{"compound": "GeIrPtSi", "space_group": "P21/m", "system": "-4.5% uniaxial strain parallel to [010]", "method": "MACE-MPA-0 (machine-learned potential)", "energy relative to the unstrained structure [meV/atom]": 13.23, "tension-positive uniaxial stress [GPa]": -5.902}
{"compound": "F3Li2Na", "space_group": "I4/mmm", "system": "-2% uniaxial strain parallel to [001]", "method": "HSE06@PBE", "calculated E_g^dir [eV]": 9.531}
{"compound": "Mo3ReS8", "space_group": "Imm2", "system": "+1.5% uniaxial strain parallel to [100]", "method": "PBE+D3(BJ)", "cell volume per atom [Å3/atom]": 17.3}
{"compound": "ordered Mg0.5Zn0.5Br2", "space_group": "P2/m", "method": "HSE06@PBE", "calculated E_g^dir [eV]": 4.537}
{"compound": "Fe7Ni", "space_group": "Cmmm", "method": "PBEsol", "ΔE_f [eV per atom]": 0.03}
{"compound": "Co3NiPtSi5", "space_group": "P4mm", "method": "r2SCAN", "magnetic moment per atom [Bohr magnetons per atom]": 0.26}
{"compound": "InSeBr", "space_group": "Pnma", "method": "PBE0@PBE", "calculated E_g^dir [eV]": 2.648}
{"compound": "beryllium", "space_group": "P63/mmc", "system": "+1.6% biaxial strain in (0001), no Poisson relaxation", "method": "PBEsol", "remark": "without LO-TO splitting", "ω_max(Γ) [cm^-1]": 687}
{"compound": "AlB3N4", "space_group": "R3m", "system": "pressurized to 4.5 GPa", "method": "GFN1-xTB (tight binding)", "remark": "doubtful", "m_h* (harmonic average over directions) [m₀]": 2.267}
{"compound": "Mg6CdZnS8", "space_group": "Cmmm", "method": "MACE-MPA-0 (machine-learned potential)", "bulk modulus K [GPa]": 71}
{"compound": "SrPSe3", "space_group": "P21/c", "method": "WC", "calculated E_g^dir [eV]": 2.182}
{"compound": "ordered Sn0.25Ge0.75", "space_group": "R3m", "system": "(0001) in-plane biaxial strain of -0.5%", "method": "PBEsol", "energy relative to the unstrained structure [meV/atom]": 0.644, "average in-plane stress (tensile positive) [GPa]": -0.676}
{"compound": "CuTaO3", "space_group": "Cmcm", "lab value": "CuTaO3 (R-3c): band gap = 2.23 eV (powder, diffuse reflectance)", "method": "PBEsol", "calculated E_g^dir [eV]": 1.280}
{"compound": "antifluorite Mg2Ge", "space_group": "Fm-3m", "method": "PBE", "cell volume per atom [Å3/atom]": 22.0}
{"compound": "AlHfInN2Zr3", "space_group": "P3m1", "method": "SevenNet-0 (machine-learned potential)", "C44 [GPa]": 47.81}
{"compound": "rh-indium oxide", "lab value": "formation enthalpy = -925.92 kJ/mol (α, 298 K)", "method": "PBE", "remark": "doubtful: it includes the strain energy of another functional's geometry", "ΔE_f [eV per atom]": -1.49}
{"compound": "Bi3Ga2InN6", "space_group": "P3m1", "method": "AM05", "DOS within ~0.4 eV of E_F [states/eV per atom]": 0.244}
{"compound": "Ga2AlN3", "space_group": "P3m1", "lab value": "Ga2AlN3 (alloy, P63mc): band gap = 4.09 eV (film, photoluminescence peak)", "method": "PBE+D3(BJ)", "calculated energy gap [eV]": 2.30}
{"compound": "LuScAuGa", "space_group": "F-43m", "method": "PET-OMat-S (machine-learned potential)", "bulk modulus K [GPa]": 84}
{"compound": "CoEu2MoO6", "space_group": "Immm", "method": "PBE+U", "lattice parameter along the a axis [Å]": 5.595, "b lattice parameter [Å]": 5.599, "unit-cell parameter c [Å]": 8.103}
{"compound": "MnO2Zn", "space_group": "Pmc21", "system": "(001) in-plane biaxial strain of -3%", "method": "WC", "largest single-site spin moment (m_max) [μB]": 4.194}
{"compound": "CuFeO12V4", "space_group": "P-1", "system": "-0.5% uniaxial strain parallel to [100]", "method": "CHGNet 0.3.0 (machine-learned potential)", "cell volume per atom [Å3/atom]": 13.3}
{"compound": "B3InN3P", "space_group": "P3m1", "method": "PBE+D3(BJ)", "volumetric mass density [g/cm³]": 4.027, "average nearest-neighbor distance [Å]": 1.817, "lattice parameter along the a axis [Å]": 2.685, "unit-cell parameter c [Å]": 14.55, "avg. NN distance at the In site (3 neighbors) [Å]": 2.252}
{"compound": "TaW4Nb3", "space_group": "Cmmm", "method": "PBEsol", "DOS within ~0.2 eV of E_F [states/eV per atom]": 0.666}